Within a learned potential, harmonic, on a structure that the potential relaxed and DFT didn't, Ba2MgWO6 (Fm-3m) is found to have a frequency of the softest zone-centre optic mode with a machine-learning interatomic potential (negative when imaginary) of 127 1/cm, a maximum phonon frequency at Γ from a machine-learned interatomic potential (no NAC) of 823 1/cm, a minimum phonon frequency over cell-doubling q-points with a machine-learned interatomic potential (negative values denote imaginary frequencies) of 82 1/cm, a wavenumber of the largest imaginary mode from a machine-learned force field (written as negative, 0 if absent) of 0 1/cm, a highest phonon wavenumber calculated with a machine-learning force field of 823 1/cm and a MLIP-predicted mean phonon wavenumber of 329 1/cm. When Ba2MgWO6 (Fm-3m) is measured, the highest zone-centre phonon is 813 cm⁻¹ (powder, Raman). Within DFT (r2SCAN), the Zn3TeSe2(010) surface (Cc) is found to have an ionization potential of 5.7 eV. Within r²SCAN+U, In3CrO6 (R-3) (remark: the magnetic order is undecided) is found to have a largest atomic magnetic moment of 2.48 μ_B, a net magnetization of 0.00 T and a magnetic energy difference ΔE = E_other − EFM (lowest-energy other order) of -1.6 meV per magnetic atom. Within DFT (r2SCAN), ErFe2Al (Pmma) is found to have a cell volume per atom of 17 Å^3/atom.